RbTiF₄ (P4/nmm, no. 129) by r²SCAN => volume per atom 15.8 A^3/atom
MnInO3 (Cc) by r²SCAN => volume per atom 11.3 A^3/atom
LiAlCr₄O₆ (C222, no. 21) by r2SCAN+U => volume per atom 11.1 A^3/atom
K₅HfO₃N (Pbca, no. 61) by r2SCAN+rVV10 => volume per atom 20.7 A^3/atom
HfFe₄Ge₂ (P4₂/mnm, no. 136) by r²SCAN => volume per atom 13.9 A^3/atom
ScIn₅S₄ (P3m1, no. 156) by r2SCAN+rVV10 => volume per atom 25.0 A^3/atom
Pt2Se (P212121), no spin by r2SCAN+rVV10 => volume per atom 18.5 A^3/atom
Be₄BP (I4₁/amd, no. 141) by r²SCAN => volume per atom 9.6 A^3/atom
KBe₅Al₄B₁₁O₂₈ (P2, no. 3) by r²SCAN => volume per atom 8.0 A^3/atom
cubic Cu₃B₇O₁₃Br by r²SCAN => volume per atom 8.9 A^3/atom [expt.: volume = 8.90 Å³/atom (diffraction)]
Sr₃MgIrO₆ (R-3c, no. 167) by r²SCAN => volume per atom 13.5 A^3/atom
BiCuInSe4 (P21/m) by r2SCAN+rVV10 => volume per atom 26.8 A^3/atom
CuGaAl₂O₅ (P2₁/m, no. 11) by r²SCAN => volume per atom 9.9 A^3/atom
Ca₃ScAlSb₄ (R3c, no. 161), no spin by r²SCAN => volume per atom 29.5 A^3/atom
CaTiRhAgBi₃ (Pm, no. 6) by r²SCAN => volume per atom 25.2 A^3/atom
CaMo₄Au₂ (R3m, no. 160) by r²SCAN => volume per atom 18.7 A^3/atom